Simulation summary

Calculations on MnTiSb in P63/mmc with PET-OMat-S (machine-learned potential) yield a V/N of 16.9 Å³/atom.

When BiPO4 (P21/m) is measured, the volume is 13.44 Å³/atom (diffraction). With r2SCAN, we obtain for BiPO4 (bismuth(III) phosphate) in Cmcm a V/N of 13.4 Å³/atom.

In experiments on FeNb2O6 (Pbcn), the volume is 11.43 Å³/atom (diffraction). Calculations on FeNb2O6 (iron(II) niobate) in C2/m with r2SCAN+rVV10 yield a V/N of 12.2 Å³/atom.

Calculations on RbIn3 in I-4m2 with r2SCAN yield a V/N of 35.1 Å³/atom.

With PBEsol, we obtain for Pt2Rh in I41/amd a V/N of 14.5 Å³/atom.

With SevenNet-l3i5 (machine-learned potential), we obtain for InCaLiF6 in P3 a V/N of 11.5 Å³/atom.

With MACE-MPA-0+D3(BJ) (machine-learned potential), we obtain for Cd3O2S in Cc a V/N of 18.9 Å³/atom.

With PBEsol, we obtain for CoFe6Ge in C2/m a V/N of 11.2 Å³/atom.

Calculations on Sn2Au3Mg8 in Cmmm with r2SCAN yield a V/N of 22.3 Å³/atom.

With PET-OMat-S (machine-learned potential), we obtain for FeMn3Ca2C4 in C2 a V/N of 11.5 Å³/atom.

Calculations on Cu2Hf2GeSiSb2 in P-4m2 with PET-OMat-S (machine-learned potential) yield a V/N of 18.4 Å³/atom.

With r2SCAN+rVV10, we obtain for Ti2Rh6B in Fm-3m a V/N of 13.3 Å³/atom.

With r2SCAN, we obtain for Al3Pd2PtZr3 in P-62m a V/N of 17.7 Å³/atom.

With r2SCAN, we obtain for PtTiSc in P-62m a V/N of 18.5 Å³/atom.

Calculations on AuAg3Rb2Cs2S2Se2 in P1 with PBEsol (remark: doubtful: it relaxed to a cell whose proportions differ from the given one's by over 8%) yield a V/N of 36.1 Å³/atom.

With r2SCAN, we obtain for Ga4Ni3CoPt4 in P-1 a V/N of 13.4 Å³/atom.

Calculations on Al3Cu2 in P-3m1 with PBEsol yield a V/N of 14.5 Å³/atom.

With optB88-vdW, we obtain for HfS2 (hafnium disulphide) in C2/m a V/N of 22.7 Å³/atom.

Calculations on In3S in R-3m with r2SCAN yield a V/N of 25.3 Å³/atom.

Calculations on CoSr3C3P3 in P63/m with PBEsol yield a V/N of 21.0 Å³/atom.

With r2SCAN+rVV10, we obtain for MnVS4 in P-1 a V/N of 17.9 Å³/atom.

Calculations on Cu5Au3 in Cmmm with r2SCAN yield a V/N of 13.9 Å³/atom.

With PET-OMAD-S (machine-learned potential), we obtain for SnCuSb2 in I-42d a V/N of 29.0 Å³/atom.

Calculations on InPt4Pd4 in I4/mmm with PBEsol yield a V/N of 15.2 Å³/atom.

Calculations on ordered Ag2Te0.5Se2.5 in I4/m with PET-OMat-S (machine-learned potential) yield a V/N of 22.4 Å³/atom.

Calculations on ordered Mg0.5Cd1.5Ge in Pn-3m with r2SCAN yield a V/N of 22.7 Å³/atom.

With PET-MAD-S 1.6+D3(BJ) (machine-learned potential), we obtain for CdCaBaPAs in Cmc21 a V/N of 26.9 Å³/atom.

Calculations on NiAsO4 in I41md with r2SCAN yield a V/N of 9.2 Å³/atom.

As measured, SrNiF6 (R-3m) has a volume of 12.02 Å³/atom (diffraction). With HSE06, we obtain for SrNiF6 in R-3m a V/N of 12.4 Å³/atom.

With PBEsol, we obtain for InPd2Y2 in P4/mbm a V/N of 21.3 Å³/atom.

Calculations on ZnMg3Si4N8 in C2 with PBEsol (remark: doubtful: it relaxed to a cell whose proportions differ from the given one's by over 8%) yield a V/N of 10.5 Å³/atom.

With r2SCAN, we obtain for AuAg3La4 in P4/mmm a V/N of 27.5 Å³/atom.